Compound  Symmetry  Case  Theory  Volume per atom [Å³/atom]  experiment
Al2BP3  P3m1  +1% uniaxial strain along [0001]  WC  17.6  -
PdAu7  Fm-3m, No. 225  -  DFT (r2SCAN)  17.2  -
NbRu3Si4  R3, No. 146  -  DFT (r2SCAN)  13.7  -
BiPS2I2  Pm, No. 6  -  PET-OMat-S+D3(BJ) (machine-learned potential)  30.2  -
antiperovskite Sc3InN  Pm-3m, No. 221  uniaxially strained by -3.6% along [110]  r2SCAN+SOC  17.3  unstrained Sc3InN (Pm-3m): volume = 17.60 Å³/atom (diffraction)
TaRhAgCu  F-43m, No. 216  -  DFT (PBEsol)  14.8  -
Mn2FeCoHfZrSi4  P2, No. 3  -  DFT (r2SCAN)  14.1  -
Mg2LaHgP3  P6_3/mmc, No. 194  uniaxially strained by -1.2% along [11-20]  hybrid DFT (HSE06)  23.7  -